Simulation summary

Within PBE, PtCu2 (space group C2/m) (biaxially strained by +3% in the (001) plane) is found to have a first-shell Cu bond distance (max.) of 2.838 angstrom and a relative change in the (001) interplanar spacing of -2.566 %.
A-type Dy2O3 was studied in PBE, where its calculated band-gap energy equals 0.00 eV. In the lab, Dy2O3 (Ia-3) shows a band gap of 5.0 eV.
GeSi13 (space group R3m) (biaxially strained by -2% in the (0001) plane) was studied in GFN1-xTB (tight binding) (remark: doubtful: the gap is so narrow that the bands may be inverted), where its effective mass of electrons equals 0.33 m0.
Within PBEsol, HfZrPt4 (space group F-43m) is found to have a mass density of 17.11 g/cm3, a mean nearest-neighbor separation of 2.772 angstrom, a unit-cell edge length a of 7.414 angstrom and a mean bond length between the Hf site and its 16 nearest neighbours of 3.108 angstrom.
Within HSEsol, B2NP (space group P3m1) is found to have a calculated direct gap E_g,dir of 1.794 eV.
Within PET-OMat-S (machine-learned potential), BaAg2In (space group R-3m) is found to have a volume per atom of 29.7 Å³ per atom.
Within PBE, NbTi3O8 (space group Pmm2) is found to have a volume per atom of 17.8 Å³ per atom.
ZnAl2O4 (space group Fd-3m) (on the lattice of CdAl2O4) was studied in PBEsol, where its min. optical phonon freq. at Γ (imag. as negative) equals 168.2 cm⁻¹.
Mg4FeGaO7 (space group P6_3/mmc) was studied in PBE+U, where its volume per atom equals 11.7 Å³ per atom.
Hf3Ni (space group P6_3/mmc) (under an applied pressure of 5 GPa) was studied in PBEsol, where its unit-cell edge length a equals 5.830 angstrom, its c-axis length equals 4.810 angstrom, its mass density equals 13.94 g/cm3, its mean nearest-neighbor separation equals 2.833 angstrom and its mean bond length between the Ni site and its 12 nearest neighbours equals 2.908 angstrom.
Within r2SCAN, K2Co3Ge5O14 (space group P-1) is found to have a maximum local spin moment of 2.680 μB.
In7AlP7As (space group Pm) (+1.5% biaxial strain in the (001) plane, other dimensions held) was studied in r2SCAN, where its calculated band-gap energy equals 0.93 eV.
Cu2InAlSe4 (space group P-3m1) (+2.25% [11-20] uniaxial strain) was studied in LDA, where its volume per atom equals 23.5 Å³ per atom.
K3PdCoO4 (space group Cmcm) was studied in r2SCAN, where its net magnetic moment μ equals 0.00 μB/atom.
InGaS2 (space group R3m) was studied in HSE06@PBE, where its calculated direct gap E_g,dir equals 1.645 eV.
CdZn3Se4 (space group P3m1) was studied in Stillinger-Weber (force field), where its B_0 equals 63 GPa.
Fe2Co3Ni3 (space group P-4m2) was studied in PET-OMat-S (machine-learned potential), where its min. optical phonon freq. at Γ (imag. as negative) equals 156.7 cm⁻¹.
AgGaOS (space group P3m1) was studied in PBEsol, where its E_f equals -0.55 eV atom⁻¹.
Ta2O5 (space group Pmm2) (shear strain of +2.25% between the [001] and [100] directions) was studied in HSE06@PBE, where its calculated band-gap energy equals 3.85 eV. In experiments on unstrained Ta2O5 (Amm2), the band gap is 4.0 eV (powder, diffuse reflectance).
Sr2H2ClBr (space group P4mm) was studied in AM05, where its effective mass of electrons equals 0.55 m0.
Within PBE, AlBN2 (space group P3m1) (remark: without LO-TO splitting) is found to have a highest optical phonon frequency at Γ of 1125 cm⁻¹.
Within LDA, SnPtSe4 (space group C2/m) (biaxially strained by +2.4% in the (100) plane) is found to have a density of electronic states g(E) within roughly 0.2 eV on either side of the Fermi level of 0.219 states/eV per atom.
Within r2SCAN, Sn2Ge3S2Te3 (space group Cm) is found to have a distance from tin to the closest atom in its first coordination shell of 2.710 angstrom and a first-shell Sn bond distance (max.) of 3.343 angstrom.
Within PBE, Rh5Co2Zn5C3 (space group Pmma) is found to have a net magnetic moment μ of 0.00 μB/atom.
Sc2O2Se (space group I4/mmm) was studied in PBEsol, where its volume per atom equals 14.4 Å³ per atom.
Within r2SCAN, In3PSb2 (space group I-4m2) is found to have a volume per atom of 31.8 Å³ per atom.
scheelite-type ThGeO4 (biaxially strained by +1.5% in the (001) plane) was studied in r2SCAN+D3(BJ), where its volume per atom equals 12.9 Å³ per atom. Experiment gives unstrained ThGeO4 (I41/amd) a volume of 14.24 Å³/atom (diffraction).
Within r2SCAN, ThSi (space group P6_3/mmc) is found to have a min. optical phonon freq. at Γ (imag. as negative) of 62.56 cm⁻¹.
ScAgBr4 (space group P2/m) was studied in PBE+D3(BJ) (remark: doubtful), where its effective mass of electrons equals 1.51 m0.
Within PBE, Zr2CN (space group P4/mmm) (-1.5% [001] uniaxial strain) is found to have a density of electronic states g(E) within roughly 0.2 eV on either side of the Fermi level of 0.247 states/eV per atom, an average v_F of 8.080 10⁵ m/s, a strain energy of 4.260 meV atom⁻¹ and a σ_uniaxial (tensile > 0) of -7.496 GPa.
LiNbO3-type InFeO3 was studied in PBEsol (remark: not the ground state; doubtful), where its volume per atom equals 10.7 Å³ per atom. Experimentally, InFeO3 (P63/mmc) has a volume of 11.67 Å³/atom (296 K, diffraction).
ScGaAlN3 (space group I4mm) (biaxially strained by -3% in the (001) plane) was studied in PBEsol (remark: doubtful), where its effective mass of electrons equals 0.18 m0.